Calculated properties

[HSE12s] HgSbAs (P3m1): computed VBM–CBM gap = 0.00 eV
[rev-vdW-DF2] NbSe₂ (P6₃mc): computed VBM–CBM gap = 0.00 eV [experiment: NbSe2 (P63/mmc): band gap 0 eV (a metal, no gap)]
[HSE06 hybrid DFT] PbCdF4 (P4/mmm): computed VBM–CBM gap = 4.49 eV
[HSEsol] MnBO₃ (R3̄c): computed VBM–CBM gap = 0.00 eV
[TPSS] CrMo₂W₂N₅ (P3m1), +0.75% [0001] uniaxial strain: computed VBM–CBM gap = 0.00 eV
[OFR2] Ni₂MgSrSi₂ (P3̄m1): computed VBM–CBM gap = 0.00 eV
[vdW-DF2] Fe₆Co (R3̄m), keeping the CoCu₆ lattice: computed VBM–CBM gap = 0.00 eV
[HSE06 hybrid DFT] Al₅Pt₂Ti (I4/mmm), -1.2% [100] uniaxial strain: computed VBM–CBM gap = 0.00 eV